DD-r²SCANH predicts that ScMg3AlO6 (#160) has a computed Eg of 7.2 eV.

HISS gives SnGeSi4 (#8) a computed Eg of 1.1 eV.

AM05 predicts that CsNbO3 (#99) (at the lattice parameters of TlNbO3) has a computed Eg of 1.7 eV.

r²SCAN+SOC gives Sr2Mg2PdPtSi4 (#21) (+1.5% isotropic strain within the (100) plane) a computed Eg of 0.0 eV.

GGA-PBEsol gives TaV5 (#164) a computed Eg of 0.0 eV.

M06 gives K2PtS2 (#71) (+2% isotropic strain within the (010) plane) a computed Eg of 3.4 eV.

GGA-PBEsol gives Sn2SeTe (#25) (at the lattice parameters of Pb2SeTe) a computed Eg of 0.0 eV.

HSE predicts that WC-type MoP (-1.5% isotropic strain within the (11-20) plane) has a computed Eg of 0.0 eV. Experimentally, unstrained MoP (P-6m2) has a band gap of 0 eV (a metal, no gap).